First-principles data

Crystal	Symmetry	System	Theory	Remark	Result	measured
rhombohedral TiVCN	R3m	+2.4% uniaxial strain along [0001]	r2SCAN meta-GGA	-	a-axis length 2.953 Å; cell length c 14.97 Å; density 5.502 g/cc; average nearest-neighbor distance 2.093 Å; minimum first-shell coordination distance d_min of V 2.064 Å; longest V bond length in the first coordination shell 2.129 Å	-
hexagonal Ni3Sb	P63/mmc	+0.5% biaxial strain in the (0001) plane	DFT (PBEsol)	-	a-axis length 5.248 Å; cell length c 4.191 Å; density 9.895 g/cc; average nearest-neighbor distance 2.567 Å; minimum first-shell coordination distance d_min of Ni 2.552 Å; longest Ni bond length in the first coordination shell 2.696 Å	-
tetragonal TaSr2YO6	P4/mmm	at 12 GPa	DFT (PBE)	-	a-axis length 4.106 Å; cell length c 8.208 Å; density 6.493 g/cc; average nearest-neighbor distance 2.152 Å; ⟨d_NN⟩ (Sr site, 12-fold coordination) 2.912 Å	-
orthorhombic ordered Ge0.125Si0.875	Amm2	+1% biaxial strain in the (100) plane	DFT (PBEsol)	-	a-axis length 3.852 Å; unit-cell edge length b 7.813 Å; cell length c 11.03 Å; density 2.693 g/cc; average nearest-neighbor distance 2.371 Å; minimum first-shell coordination distance d_min of Si 2.366 Å	-
Zr2S3Te	Pmn21	-3% biaxial strain in the (010) plane	rev-vdW-DF2	-	a-axis length 3.488 Å; unit-cell edge length b 13.30 Å; cell length c 6.091 Å; density 4.774 g/cc; average nearest-neighbor distance 2.566 Å; minimum first-shell coordination distance d_min of Te 2.861 Å	-
tetragonal WO3	P4/ncc	at 8 GPa	r2SCAN meta-GGA	-	a-axis length 5.111 Å; cell length c 7.742 Å; density 7.615 g/cc; average nearest-neighbor distance 1.824 Å; shortest distance between tungsten and a neighbouring atom 1.759 Å	WO3 (P21/c) at ambient pressure: density = 7.16 g/cm³; WO3 (P4/ncc) at ambient pressure: a = 5.288, c = 7.863 Å (diffraction)
ZnCdSi2O6	R3	at 10 GPa	DFT (PBEsol)	-	a-axis length 4.783 Å; cell length c 14.07 Å; density 5.896 g/cc; average nearest-neighbor distance 1.823 Å; ⟨d_NN⟩ (Si site, 6-fold coordination) 1.788 Å	-
orthorhombic Zn2NiLa	Cmmm	+2.4% uniaxial strain along [010]	DFT (PBEsol)	-	a-axis length 4.095 Å; unit-cell edge length b 18.63 Å; cell length c 3.946 Å; density 7.246 g/cc; average nearest-neighbor distance 2.616 Å; minimum first-shell coordination distance d_min of La 3.068 Å	-
In2GaAlS6	P-6m2	-	DFT (PBE)	-	a-axis length 3.997 Å; cell length c 15.50 Å; density 4.016 g/cc; average nearest-neighbor distance 2.461 Å; minimum first-shell coordination distance d_min of In 2.681 Å; longest In bond length in the first coordination shell 2.688 Å	-
tetragonal Al3Co3Ti2	P-4m2	+1.5% biaxial strain in the (001) plane	DFT (PBE)	-	a-axis length 3.749 Å; cell length c 7.673 Å; density 5.443 g/cc; average nearest-neighbor distance 2.624 Å; minimum first-shell coordination distance d_min of Ti 2.621 Å; longest Ti bond length in the first coordination shell 2.745 Å	-
orthorhombic Fe2PrF8	Fmm2	-	PBE+U	-	a-axis length 7.067 Å; unit-cell edge length b 7.088 Å; cell length c 11.89 Å	-
TiO2-II	-	-	DFT-LDA	-	a-axis length 4.505 Å; unit-cell edge length b 5.446 Å; cell length c 4.853 Å; density 4.455 g/cc; average nearest-neighbor distance 1.863 Å; minimum first-shell coordination distance d_min of O 1.863 Å	a = 4.531, b = 5.501, c = 4.906 Å (powder, on the paper's own axes), density = 4.33 g/cm³ (columbite TiO2-II)
GeSiO4	P-3m1	-	DFT (PBE)	-	a-axis length 5.441 Å; cell length c 9.000 Å; density 2.370 g/cc; average nearest-neighbor distance 1.661 Å	-
ZrTi3O8	P-4m2	-	r2SCAN meta-GGA	-	a-axis length 3.843 Å; cell length c 9.893 Å; density 4.124 g/cc; average nearest-neighbor distance 1.970 Å; minimum first-shell coordination distance d_min of Ti 1.956 Å; longest Ti bond length in the first coordination shell 1.995 Å	-
monoclinic Cu9NiBaP4	C2/m	-	DFT (PBE)	-	a-axis length 23.54 Å; unit-cell edge length b 3.843 Å; cell length c 9.568 Å; β angle of the conventional unit cell 95.00 deg	-
tetragonal Cu3AsSe4	I-42m	at 1.5 GPa	DFT-LDA	-	a-axis length 5.452 Å; cell length c 10.79 Å; density 6.020 g/cc; average nearest-neighbor distance 2.337 Å; minimum first-shell coordination distance d_min of As 2.439 Å; longest As bond length in the first coordination shell 2.439 Å	Cu3AsSe4 (I-42m) at ambient pressure: density = 5.61 g/cm³; Cu3AsSe4 (tetragonal, sphalerite-like, I-42m) at ambient pressure: a = 5.57, c = 10.957 Å
orthorhombic CoFeB	Ima2	-1% biaxial strain in the (001) plane	DFT (PBE)	-	a-axis length 4.170 Å; unit-cell edge length b 5.000 Å; cell length c 5.083 Å; density 7.870 g/cc; average nearest-neighbor distance 2.126 Å; minimum first-shell coordination distance d_min of Fe 2.153 Å	-
WMo2C3	P-6m2	at 9 GPa	DFT (PBEsol)	-	a-axis length 2.870 Å; cell length c 8.390 Å; density 11.43 g/cc; average nearest-neighbor distance 2.167 Å; minimum first-shell coordination distance d_min of W 2.172 Å; longest W bond length in the first coordination shell 2.172 Å	-
PbSiC2	Pmm2	-	rev-vdW-DF2	-	a-axis length 2.685 Å; unit-cell edge length b 3.145 Å; cell length c 7.474 Å; density 6.821 g/cc; average nearest-neighbor distance 1.902 Å; minimum first-shell coordination distance d_min of C 1.509 Å	-
monoclinic ZrHf6N7	C2/m	+1.6% biaxial strain in the (001) plane	r2SCAN meta-GGA	-	a-axis length 10.79 Å; unit-cell edge length b 3.241 Å; cell length c 9.518 Å; density 12.65 g/cc; average nearest-neighbor distance 2.246 Å; minimum first-shell coordination distance d_min of Hf 2.220 Å	-
rhombohedral BiSb3SeTe5	R3m	+2% biaxial strain in the (0001) plane	PBE+D3(BJ)	-	a-axis length 4.343 Å; cell length c 58.03 Å; density 6.786 g/cc; average nearest-neighbor distance 3.044 Å; minimum first-shell coordination distance d_min of Te 3.017 Å; longest Te bond length in the first coordination shell 3.239 Å	-
Ge3Sc2Se3Te3	C2/m	-0.8% uniaxial strain along [001]	DFT (PBE)	-	a-axis length 12.82 Å; unit-cell edge length b 5.788 Å; cell length c 8.078 Å; density 5.351 g/cc; average nearest-neighbor distance 2.783 Å; minimum first-shell coordination distance d_min of Sc 2.717 Å	-
B1 CrN	-	-2% uniaxial strain along [111]	DFT (PBE)	not the ground state	a-axis length 4.139 Å; density 6.185 g/cc; average nearest-neighbor distance 2.070 Å; minimum first-shell coordination distance d_min of N 2.070 Å; longest N bond length in the first coordination shell 2.070 Å; mean strain normal to the load axis 0.548 %	unstrained CrN (B1, Fm-3m): density = 6.1 g/cm³ (X-ray density); unstrained CrN (fcc, Fm-3m): a = 4.15 Å
ZrWSn2Se4S4	C2/m	+1.5% biaxial strain in the (100) plane	r2SCAN meta-GGA	-	a-axis length 12.85 Å; unit-cell edge length b 7.879 Å; cell length c 7.346 Å; density 5.135 g/cc; average nearest-neighbor distance 2.538 Å; minimum first-shell coordination distance d_min of Zr 2.604 Å	-
monoclinic AlGaO3	Cm	+0.8% uniaxial strain along [001]	DFT (PBEsol)	-	a-axis length 12.01 Å; unit-cell edge length b 2.981 Å; cell length c 5.766 Å; density 4.798 g/cc; average nearest-neighbor distance 1.829 Å; minimum first-shell coordination distance d_min of Ga 1.823 Å	-
monoclinic MnI2	C2/m	+1.2% uniaxial strain along [010]	rev-vdW-DF2	-	a-axis length 7.088 Å; unit-cell edge length b 4.132 Å; cell length c 6.727 Å; density 5.204 g/cc; average nearest-neighbor distance 2.887 Å; minimum first-shell coordination distance d_min of Mn 2.887 Å	unstrained MnI2 (P-3m1): density = 5 g/cm³ (given as specific gravity)
rhombohedral ZnSiN2	R3m	-1.5% uniaxial strain along [11-20]	DFT (PBEsol)	-	a-axis length 3.060 Å; cell length c 15.53 Å; density 4.856 g/cc; average nearest-neighbor distance 1.774 Å; minimum first-shell coordination distance d_min of N 1.652 Å; longest N bond length in the first coordination shell 2.091 Å	-
Si2GeO6	C2	-	r2SCAN meta-GGA	-	a-axis length 8.649 Å; unit-cell edge length b 4.903 Å; cell length c 5.495 Å; density 3.204 g/cc; average nearest-neighbor distance 1.631 Å; β angle of the conventional unit cell 90.57 deg	-
tetragonal ordered Sc0.4In0.4Al0.2N	I4mm	+0.8% uniaxial strain along [001]	DFT (PBE)	-	a-axis length 3.200 Å; cell length c 22.79 Å; density 5.931 g/cc; average nearest-neighbor distance 2.164 Å; minimum first-shell coordination distance d_min of N 2.062 Å; longest N bond length in the first coordination shell 2.605 Å	-
TaNb2C3	P-3m1	-	DFT (PBE)	-	a-axis length 3.168 Å; cell length c 7.767 Å; density 9.907 g/cc; average nearest-neighbor distance 2.234 Å; minimum first-shell coordination distance d_min of C 2.232 Å; longest C bond length in the first coordination shell 2.254 Å	-
MnFe3	P4/mmm	-	DFT (PBE)	-	a-axis length 4.008 Å; cell length c 2.796 Å; density 8.223 g/cc; average nearest-neighbor distance 2.444 Å	-
TiCrP4	Pnnm	-	DFT (PBE)	-	a-axis length 8.243 Å; unit-cell edge length b 12.14 Å; cell length c 3.326 Å	-